Simulation summary

DFT-PBEsol run on Ba2ZrTiO6 (space group P4/mmm), at 2 GPa finished: atomic volume = 13.5 A^3/atom
PET-MAD-S 1.6 (machine-learned potential) run on Nb5N6 (space group No. 193) finished: atomic volume = 11.1 A^3/atom; vs experimental value: volume 11.02 Å³/atom (diffraction)
DFT-PBEsol run on hexagonal diamond Sn (space group No. 194) finished: atomic volume = 35.0 A^3/atom; vs experimental value: Sn (I41/amd): volume 27.06 Å³/atom (298 K, diffraction)
DFT-PBEsol run on Sr2CrMoO6 (space group Fm-3m) finished: atomic volume = 11.7 A^3/atom
MACE-MPA-0 (machine-learned potential) run on wolframite-type ZnWO4 finished: atomic volume = 11.6 A^3/atom; vs experimental value: volume 11.03 Å³/atom (diffraction)
PET-OMat-S (machine-learned potential) run on RuNi2AgAl4 (space group No. 166), under biaxial strain of +2.4% in the (0001) plane finished: atomic volume = 13.9 A^3/atom
PET-OMat-S (machine-learned potential) run on ZrWO4 (space group P4/mmm) finished: atomic volume = 11.0 A^3/atom
DFT-PBE run on OsSe2 (space group No. 58) finished: atomic volume = 18.8 A^3/atom; vs experimental value: OsSe2 (Pa-3): volume 17.52 Å³/atom (diffraction)